compound	symmetry	functional	remark	result	experiment
KPb2Cl5	P21/c	SCAN	it relaxed far from the starting structure	second-order elastic constant C33 46.6 GPa; second-order elastic constant C44 13.6 GPa; second-order elastic constant C66 14.1 GPa	-
uvarovite garnet Ca3Cr2Si3O12	-	r2SCAN meta-GGA	-	volume 10.8 Å³/atom	volume 10.79 Å³/atom (diffraction)
orthorhombic SrPbO3	-	optB86b-vdW	-	ΔHf -1.90 eV/atom	formation enthalpy -949.4 kJ/mol (powder, 298.15 K, isoperibol solution calorimetry in 6M HCl)
CdSb	Pbca	r2SCAN meta-GGA	-	K0 46 GPa	-